{"formula": "Er-doped polar orthorhombic ZrO2 (Pca2₁) with Er on 6.25% of cation sites and charge-compensating vacancies on 1.56% of O sites", "case": "(001) film at -2% biaxial strain, one quasi-random Zr30Er2O63 cell", "xc": "HSE06 on r2SCAN+rVV10 geometries", "remark": "not checked against measurements; 4f levels left out", "calculated band gap E_g (counting any defect levels) [eV]": 4.84}
{"formula": "t-phase Hf0.5Zr0.5O2 (P42/nmc) with 3.12% Ca (cation-site basis) and 1.56% compensating O vacancies (O-site basis)", "case": "stress-free, one quasi-random Zr16Hf15CaO63 cell", "xc": "r²SCAN", "remark": "not checked against measurements", "calculated band gap E_g (counting any defect levels) [eV]": 4.52}
{"formula": "monoclinic P21/c Hf0.5Zr0.5O2 with 6.25% cation-site Mg doping and 3.12% of O sites vacant for charge compensation", "case": "clamped to the polar phase's (001) plane at 0% biaxial strain, in its own lowest orientation, one quasi-random Hf15Zr15Mg2O62 cell", "xc": "HSE06 on r2SCAN+rVV10 geometries", "remark": "not checked against measurements", "calculated band gap E_g (counting any defect levels) [eV]": 5.27}
{"formula": "Ba-alloyed SrTiO3 perovskite with 1 Ba on the Sr sublattice per 4 formula units", "case": "(001) film clamped to the lattice of SrVO3, space group Cmm2", "xc": "HSE06 on r2SCAN+rVV10 geometries", "remark": "not checked against measurements; for one orientation of the dopants", "calculated band gap E_g [eV]": 3.57}
{"formula": "zinc and silicon co-doped AlN, hexagonal BN-like polymorph with planarity enforced, 4.17% and 4.17% of cation sites respectively", "case": "stress-free, one quasi-random Al44Zn2Si2N48 cell", "xc": "GGA-PBEsol", "remark": "the same calculation in HSE06 missed its lab check", "calculated band gap E_g (counting any defect levels) [eV]": 3.14}
{"formula": "flat-layered hexagonal phase of GaN, with out-of-plane buckling not allowed", "case": "clamped to the wurtzite phase's (0001) plane at -1% biaxial strain", "xc": "r²SCAN", "remark": "the same calculation in HSE06 missed its lab check", "calculated band gap E_g [eV]": 2.64}
{"formula": "polar orthorhombic (Pca21) Hf0.5Zr0.5O2 with Cd on 6.25% of the cation sites and compensating vacancies on 3.12% of the O sites", "case": "stress-free, one quasi-random Hf15Zr15Cd2O62 cell, uniform polarization reversal with the polar and spacer layers swapping roles", "xc": "HSE06 on r2SCAN+rVV10 geometries", "calculated band gap E_g (at the transition state) [eV]": 4.88}
{"formula": "perovskite-phase SrTiO3", "case": "(001) film at -0.5% biaxial strain, space group I4cm", "xc": "DD-PBE0 on r2SCAN+rVV10 geometries", "remark": "not checked against measurements", "calculated band gap E_g [eV]": 3.43}
{"formula": "Hf-alloyed BaTiO3 perovskite with 3 Hf on the Ti sublattice per 8 formula units", "case": "one quasi-random cell, stress-free, space group Cm", "xc": "HSE06 on r2SCAN+rVV10 geometries", "remark": "not checked against measurements", "calculated band gap E_g [eV]": 4.14}
{"formula": "monoclinic P21/c Hf0.5Zr0.5O2 with 3.12% cation-site Zn doping and 1.56% of O sites vacant for charge compensation", "case": "stress-free, one quasi-random Zr16Hf15ZnO63 cell", "xc": "HSE06 on r2SCAN+rVV10 geometries", "remark": "not checked against measurements", "calculated band gap E_g (counting any defect levels) [eV]": 5.36}
{"formula": "tetragonal (P42/nmc) HfO2 with Ba on 3.12% of the cation sites and compensating vacancies on 1.56% of the O sites", "case": "clamped to the polar phase's (001) plane at +1% biaxial strain, in its own lowest orientation, one quasi-random Hf31BaO63 cell", "xc": "GGA-PBEsol", "remark": "not checked against measurements; the tetragonal cell is distorted, and is tetragonal only on average", "calculated band gap E_g (counting any defect levels) [eV]": 4.23}
{"formula": "wurtzite-structure AlN containing 8.33 at.% magnesium and 8.33 at.% silicon relative to total cations", "case": "stress-free, one quasi-random Al40Mg4Si4N48 cell", "xc": "HSE", "remark": "this method missed its lab check", "calculated band gap E_g (counting any defect levels) [eV]": 4.97}
{"formula": "monoclinic P21/c Hf0.5Zr0.5O2 with 6.25% cation-site Er doping and 1.56% of O sites vacant for charge compensation", "case": "clamped to the polar phase's (001) plane at +2% biaxial strain, in its own lowest orientation, one quasi-random Hf15Zr15Er2O63 cell", "xc": "DFT-LDA", "remark": "not checked against measurements; 4f levels left out", "calculated band gap E_g (counting any defect levels) [eV]": 3.59}
{"formula": "HfO2 (monoclinic, P21/c)", "case": "clamped to the polar phase's (011) plane at +2% biaxial strain, in its own lowest orientation", "xc": "DFT-LDA", "remark": "not checked against measurements", "calculated band gap E_g [eV]": 4.13}
{"formula": "wurtzite AlN with In on 8.33% of the cation sites", "case": "(0001) film at -2% biaxial strain, one quasi-random Al44In4N48 cell", "xc": "r2SCAN+rVV10", "remark": "the same calculation in HSE06 missed its lab check", "calculated band gap E_g (counting any defect levels) [eV]": 4.23}
{"formula": "monoclinic P21/c HfO2 with 6.25% cation-site Mg doping and 3.12% of O sites vacant for charge compensation", "case": "stress-free, one quasi-random Hf30Mg2O62 cell", "xc": "HSE", "remark": "not checked against measurements", "calculated band gap E_g (counting any defect levels) [eV]": 5.35}
{"formula": "Mg-doped polar orthorhombic Hf0.5Zr0.5O2 (Pca2₁) with Mg on 3.12% of cation sites and charge-compensating vacancies on 1.56% of O sites", "case": "(001) film at +2% biaxial strain, one quasi-random Zr16Hf15MgO63 cell", "xc": "GGA-PBEsol", "remark": "not checked against measurements", "calculated band gap E_g (counting any defect levels) [eV]": 3.65}
{"formula": "tetragonal (P42/nmc) Hf0.5Zr0.5O2 with Al on 12.5% of the cation sites and compensating vacancies on 3.12% of the O sites", "case": "clamped to the polar phase's (111) plane at -2% biaxial strain, in its own lowest orientation, one quasi-random Hf14Zr14Al4O62 cell", "xc": "HSE06 on r2SCAN+rVV10 geometries", "remark": "not checked against measurements; the tetragonal cell is distorted, and is tetragonal only on average", "calculated band gap E_g (counting any defect levels) [eV]": 5.41}
{"formula": "ZrO2 + 6.25 at.% Ti (cation basis), orthorhombic Pbca, antipolar", "case": "clamped to the polar phase's (001) plane at -2% biaxial strain, in its own lowest orientation, one quasi-random Zr30Ti2O64 cell", "xc": "GGA-PBEsol", "remark": "not checked against measurements", "calculated band gap E_g (counting any defect levels) [eV]": 2.99}
{"formula": "perovskite-phase CaHfO3", "case": "(001) film at -2% biaxial strain, space group P21/m", "xc": "HSE06 on r2SCAN+rVV10 geometries", "remark": "not checked against measurements", "calculated band gap E_g [eV]": 6.16}
{"formula": "monoclinic P21/c Hf0.5Zr0.5O2 with 6.25% cation-site La doping and 1.56% of O sites vacant for charge compensation", "case": "clamped to the polar phase's (001) plane at +2% biaxial strain, in its own lowest orientation, one quasi-random Hf15Zr15La2O63 cell", "xc": "r2SCAN+rVV10", "remark": "not checked against measurements", "calculated band gap E_g (counting any defect levels) [eV]": 3.93}
{"formula": "Gd-doped polar orthorhombic HfO2 (Pca2₁) with Gd on 12.5% of cation sites and charge-compensating vacancies on 3.12% of O sites", "case": "stress-free, one quasi-random Hf28Gd4O62 cell", "xc": "DFT-LDA", "remark": "not checked against measurements; 4f levels left out", "calculated band gap E_g (counting any defect levels) [eV]": 3.80}
{"formula": "polar orthorhombic ZrO2 whose cation sites are 6.25% La and 3.12% Ti, with 1.56% of the O sites vacant to compensate", "case": "stress-free, one quasi-random Zr29La2TiO63 cell, uniform polarization reversal through the tetragonal structure", "xc": "HSE06 on r2SCAN+rVV10 geometries", "calculated band gap E_g (at the transition state) [eV]": 4.80}
{"formula": "brookite TiO2 with 2 Sc for Ti and 1 O vacancy in 16 formula units", "case": "lowest arrangement found, stress-free, space group P1", "xc": "HSE06 on r2SCAN+rVV10 geometries", "remark": "not checked against measurements; the brookite cell's phonons weren't tested", "calculated band gap E_g [eV]": 4.16}
{"formula": "GaN, layered hexagonal, buckling suppressed by constraint, Y dopant on 8.33% of cation sites", "case": "clamped to the wurtzite phase's (0001) plane at -3% biaxial strain, one quasi-random Ga44Y4N48 cell", "xc": "GGA-PBEsol", "remark": "the same calculation in HSE06 missed its lab check", "calculated band gap E_g (counting any defect levels) [eV]": 1.57}
{"formula": "t-phase Hf0.5Zr0.5O2 (P42/nmc) with 3.12% Ba (cation-site basis) and 1.56% compensating O vacancies (O-site basis)", "case": "clamped to the polar phase's (111) plane at +3% biaxial strain, in its own lowest orientation, one quasi-random Zr16Hf15BaO63 cell", "xc": "DFT-LDA", "remark": "not checked against measurements; the tetragonal cell is distorted, and is tetragonal only on average", "calculated band gap E_g (counting any defect levels) [eV]": 3.61}
{"formula": "Ruddlesden-Popper Sr2TiO4 with 2 Ca for Sr in 4 formula units", "case": "lowest arrangement found, stress-free, space group Cm", "xc": "DD-PBE0 on r2SCAN+rVV10 geometries", "remark": "not checked against measurements; its symmetry isn't settled", "calculated band gap E_g [eV]": 3.79}
{"formula": "polar orthorhombic HfO2 whose cation sites are 6.25% Gd and 3.12% Ce, with 1.56% of the O sites vacant to compensate", "case": "stress-free, one quasi-random Hf29Gd2CeO63 cell, uniform polarization reversal with oxygen crossing the cation planes, through Pbcm", "xc": "HSE06 on r2SCAN+rVV10 geometries", "remark": "4f levels left out", "calculated band gap E_g (at the transition state) [eV]": 3.43}
{"formula": "monoclinic P21/c ZrO2 with 6.25% cation-site Ga doping and 1.56% of O sites vacant for charge compensation", "case": "clamped to the polar phase's (001) plane at -1% biaxial strain, in its own lowest orientation, one quasi-random Zr30Ga2O63 cell", "xc": "HSE06 on r2SCAN+rVV10 geometries", "remark": "not checked against measurements", "calculated band gap E_g (counting any defect levels) [eV]": 5.23}
{"formula": "wurtzite AlN with Mg on 8.33% of the cation sites and Ge on 8.33% of the cation sites", "case": "stress-free, one quasi-random Al40Mg4Ge4N48 cell", "xc": "DFT-LDA", "remark": "the same calculation in HSE06 missed its lab check", "calculated band gap E_g (counting any defect levels) [eV]": 3.12}
{"formula": "B1 MgO", "case": "(111) film at -2% biaxial strain, space group R-3m", "xc": "GGA-PBEsol", "remark": "not checked against measurements", "calculated band gap E_g [eV]": 4.89}
{"formula": "perovskite cadmium metastannate", "xc": "HSE06 on r2SCAN+rVV10 geometries", "calculated band gap E_g [eV]": 2.65, "experimental value": "band gap 3.0 eV (powder)"}